| crystal | symmetry | case | lab value | theory | remark | result |
|---|---|---|---|---|---|---|
| CuCo3Li2B | Fd-3m, #227 | - | - | PBE | - | V/N 10.3 A^3/atom |
| NbNiSi2 | Pmm2 | - | - | SCAN | doubtful: it includes the strain energy of another functional's geometry | formation energy from the elements -0.33 eV/atom |
| ZrHfN2 | P-6m2, #187 | - | - | PBE | - | V/N 11.9 A^3/atom |
| akimotoite (MgSiO3) | R-3 | - | volume = 8.75 Å³/atom (diffraction) | PET-MAD-S 1.6 (machine-learned potential) | - | V/N 8.8 A^3/atom |
| CdS (cadmium sulfide) | F-43m, #216 | in the unit cell of CdSe | unstrained CdS (P63mc): Poisson's ratio = 0.38, longitudinal speed of sound = 4.25 km/s (single crystal, low temperature, resonant Brillouin scattering); unstrained CdS (wurtzite, P63mc): transverse speed of sound = 1.84 km/s, Debye temperature = 215 K (calorimetric, low-temperature limit) | PBE+D3(BJ) | - | Poisson's ratio (Voigt–Reuss–Hill average) 0.252; longitudinal acoustic velocity (polycrystalline average) 3.614 km s⁻¹; polycrystalline shear wave velocity 2.080 km s⁻¹; elastic-constant Debye temperature TD 224.8 K |
| MgSnO3 | R3c | at 5 GPa | - | PBEsol | - | enthalpy difference with respect to the R32 structure -15.84 meV atom⁻¹ |
| MnTiO3 (manganese titanate) | R3c, #161 | under biaxial strain of -1.5% in the (0001) plane | unstrained MnTiO3 (R3c): ordered moment = 3.9 μB (for Mn, 2 K, neutron diffraction) | PBE | - | largest local spin magnetic moment μ_spin 4.211 μ_B; E(ε) − E(0) 4.784 meV atom⁻¹; average of the two in-plane principal stresses (tension taken as positive) -4.471 GPa |
| InF3 (indium fluoride) | R-3c, #167 | - | - | PBE | - | static relative permittivity 6.1 |